Calculated properties

We ran DFT-r2SCAN on Ga3PTe3 [#20] and found that its formation energy per atom is -0.41 eV/atom.

We ran DFT-HSE06 on Ni3Cs2S4 [#194] and found that its calculated minimum vertical gap between the valence and conduction bands is 2.73 eV.

We ran GW (G0W0 from r2SCAN) on RhPS [#198] and found that its calculated energy band gap is 2.12 eV.

When NbBa3As3Se [#62] is calculated with DFT-HSE06, the calculated minimum vertical gap between the valence and conduction bands is 1.55 eV.

We ran DFT-r2SCAN on Ti3B4 [#71] and found that its Allen–Dynes logarithmic average frequency is 45.2 meV and its r2SCAN-calculated λ × mean-squared phonon energy is 631 meV².

When HfSe2 [#166] is calculated with DD-r2SCANH with spin-orbit coupling, the offset of the lowest direct gap above the band gap computed with DD-r²SCANH is 1.01 eV.

When BSCl [#14] is calculated with r2SCAN+rVV10, the highest zone-centre vibrational wavenumber excluding the longitudinal-optical (LO) shift is 807 cm⁻¹, the position of the strongest Raman peak between 120 and 400 cm⁻¹ is 371 cm⁻¹, the Raman scattering efficiency of the strongest peak in the 120–400 cm⁻¹ range is 188.9 10⁻⁹ per cm and steradian, the combined scattering efficiency of all Raman peaks from 120 to 400 cm⁻¹ (longitudinal optical phonons omitted) is 404.3 10⁻⁹ per cm and steradian and the fraction of the full spectrum's integrated Raman intensity due to the strongest line from 120 to 400 cm⁻¹ is 21 %.

When ZnYAsO [#129] is calculated with DFT-r2SCAN, the mass density is 5.91 g/cm3, the energy relative to competing phases is -27 meV/atom and the E_coh is 4.86 eV/atom.

We ran DFT-PBEsol on Al2TiMg [#123] and found that its net spin moment is 0.00 μ_B/atom.

We ran r2SCAN+rVV10 on CsCl-type BiTh and found that its largest local moment is 0.38 μ_B, its magnetization is 0.14 T, its abs(P(EF)) is 8 % and its energetic preference for ferromagnetism over the lowest-lying alternative ordering is 27 meV per magnetic atom.

When Rb3AsO4 [#62] is calculated with r2SCAN+rVV10, the average volume per atom is 19.9 Å3/atom.

When TiBaO3 [#62] is calculated with DFT-r2SCAN, the mass density is 5.97 g/cm3, the energy relative to competing phases is -38 meV/atom and the E_coh is 6.45 eV/atom. Measurements on TiBaO3 (phase II) find a density of 6.02 g/cm³ (calculated density, as from X-ray cell).

We ran DFT-HSE06 on Ga3SbP2 [#44] and found that its calculated energy band gap is 1.40 eV. In the lab, Ga3SbP2 (alloy, F-43m) shows a band gap of 1.7 eV (film, spectroscopic ellipsometry).

When Lu4C3 [#220] (temperature: 600, bands: hse06, carriers: electrons, doping: 19) is calculated with phonons at Γ and the response to a field (r2SCAN), the AMSET input static dielectric constant ε0 is 63.7 and the effective polar phonon frequency in energy units is 39 meV.

We ran DFT-r2SCAN on PtRaF6 [#148] (temperature: 300) and found that its four-phonon scattering fraction for heat-carrying modes at 300 K from the Boltzmann transport equation with r2SCAN is 15 % and its phonon mean-free-path at a normalised accumulated thermal conductivity of 0.5 at 300 K (Peierls–Boltzmann equation, r²SCAN) is 13.6 nm.

We ran DFT-r2SCAN on AgLiF4 [#12] and found that its formation energy per atom is -1.88 eV/atom.

When ThGe2O6 [#155] is calculated with DFT-PBEsol (remark: without LO-TO splitting), the highest-frequency Γ mode without LO–TO splitting is 802 cm⁻¹.

We ran DFT-r2SCAN on Li5SbSe [#123] and found that its mh* along the heaviest direction is 8.37 m₀, its vertical energy spacing from the valence band edge to the next band below is 1.12 eV, its minimum CB to CB+1 separation ΔE_min around the CBM is 0.55 eV, its minimum VB1–VB2 splitting over states near the VBM is 1.04 eV, its energy separation between the CBM and the opposite-spin conduction band edge is 0.00 eV and its magnitude of the exchange splitting of the valence band edge is 0.00 eV.

We ran r2SCAN+rVV10 on HgSiSe3 [#136] and found that its mass density is 5.54 g/cm3, its energy relative to competing phases is 30 meV/atom and its E_coh is 3.11 eV/atom.

When Al2BiYSe6 [#6] is calculated with r2SCAN+rVV10, the calculated energy band gap is 1.67 eV.

When Hg6GeSe [#156] is calculated with r2SCAN+rVV10, the average volume per atom is 26.5 Å3/atom.

We ran DFT-r2SCAN on K2Se [Pnma] (temperature: 300) and found that its lattice contribution to the thermal conductivity at 300 K, maximized over direction (Boltzmann equation, r2SCAN functional) is 0.69 W m⁻¹ K⁻¹, its r2SCAN BTE phonon thermal conductivity κph in the direction of poorest heat conduction at 300 K is 0.64 W m⁻¹ K⁻¹, its κph anisotropy ratio (max/min, 300 K, r2SCAN-BTE) is 1.07, its r2SCAN-BTE orientationally averaged lattice thermal conductivity at 300 K in the isotopically pure limit is 0.66 W m⁻¹ K⁻¹, its average frequency-normalised phonon broadening at 300 K at the r2SCAN level is 5.6 % and its off-diagonal share of κ_lat at 300 K with the r2SCAN meta-GGA is 29 %.

When InGeTe3 [#148] is calculated with DFT-r2SCAN, the mh* along the heaviest direction is 2.33 m₀, the density of states effective mass of holes mdh is 3.84 m₀, the vertical energy spacing from the valence band edge to the next band below is 0.26 eV, the minimum VB1–VB2 splitting over states near the VBM is 0.00 eV and the mean effective mass m* of the heavier charge carrier is 0.65 m₀.

We ran DFT-r2SCAN on LaCoGe3 [I4mm] and found that its r2SCAN square-wire resistivity ρ (w = 8 nm, T = 300 K) is 40.1 μΩ-cm.